Calculations on La1 O2 Sr1 (P4/nmm, No. 129) with PBEsol yield a phonon-limited electrical resistivity at 300 K in the lowest-resistivity direction of 21.83 μΩ cm, an electrical resistivity anisotropy ratio (max/min) of 17.04 and a resistivity of a square wire of width 8 nm at 300 K of 38.6 μΩ cm.
With r2SCAN+rVV10, we obtain for Br1 F7 La2 (Cm, No. 8) a cell volume per atom of 15.3 Å³ per atom.
Calculations on MnP-type IrSi (Pnma) with r2SCAN yield a mass density of 12.94 g cm⁻³ and an electronic DOS g(EF) of 0.36 per eV per atom. Experiment gives it a density of 13.1 g/cm³.
With r2SCAN+rVV10, we obtain for Cs1 In1 Te2 (I4/mcm, No. 140) a cell volume per atom of 38.8 Å³ per atom. In experiments on Cs1 In1 Te2 (C2/c), the volume is 42.56 Å³/atom (293 K, diffraction).
Calculations on copper tantalum nitride (CuTaN₂) (P2₁/m, No. 11) with r2SCAN yield a heat of formation of -0.71 eV per atom.
Calculations on Ba1 Bi1 Cs1 (Pnma, No. 62) with HSE06 yield a calculated Eg (direct) of 1.35 eV.
With r2SCAN, we obtain for Cu3 S2 (P6₃/mmc, No. 194) a mass density of 5.30 g cm⁻³, a cohesion energy of 3.73 eV per atom and an electronic DOS g(EF) of 0.619 per eV per atom.
With r2SCAN, we obtain for Ca1 S4 Zr2 (C2/m, No. 12) a mass density of 3.78 g cm⁻³, a formation energy with respect to competing phases of 43 meV per atom, a cohesion energy of 5.60 eV per atom and an electronic DOS g(EF) of 0.42 per eV per atom.
With r2SCAN, we obtain for Ce3GeO8 (I-42m) a hydrostatic piezoelectric charge coefficient of 0.0 pC/N, a largest shear piezoelectric strain constant of 30.5 pC/N and a max. thickness-shear k² of 11.6 %.
With r2SCAN, for the best-conducting or the mean polarisation, we obtain for Ti2Pd2In (P4/mbm) (remark: above a zero of ε1 at 3.13 eV that is too damped to count) a lowest plasmon energy for the most conductive or the average polarisation of 12.32 eV.
Calculations on hexagonal lithium zinc antimonide (P6₃mc, No. 186) with r2SCAN yield a mass density of 5.31 g cm⁻³, a formation energy with respect to competing phases of -45 meV per atom and a cohesion energy of 2.32 eV per atom. In the lab, it shows a density of 5.222 g/cm³ (GaGeLi type).
Calculations on CsLiZnS2 (I-4m2) with r2SCAN+rVV10 yield a mass density of 3.96 g cm⁻³, a formation energy with respect to competing phases of -46 meV per atom and a cohesion energy of 3.40 eV per atom.
Calculations on Mo1 Tc2 Zr1 (Fm3̄m, No. 225) with r2SCAN yield a line resistivity at 8 nm linewidth and 300 K (square cross-section, r2SCAN) of 32.9 μΩ cm.
With PBEsol, we obtain for LiPtH2 (P4/mmm) a phonon-limited electrical resistivity at 300 K in the lowest-resistivity direction of 4.21 μΩ cm, an electrical resistivity anisotropy ratio (max/min) of 2.71, a Ziman resistivity ρe-ph at T = 77 K of 0.30 μΩ cm, a phonon-limited TCR at 300 K of 0.52 % per K, a Drude transport lifetime τtr at T = 300 K of 14.6 fs and a ħω_p (PBEsol) of 7.92 eV.
With r2SCAN+rVV10, we obtain for Ca1 Ga3 (I4₁/amd, No. 141) a cell volume per atom of 20.5 Å³ per atom.
Calculations on Ag1 H2 Pd2 (P3m1, No. 156) with r2SCAN with the coupling to phonons yield an electronic heat capacity coefficient γel (r2SCAN functional) of 4.14 mJ/(mol K²).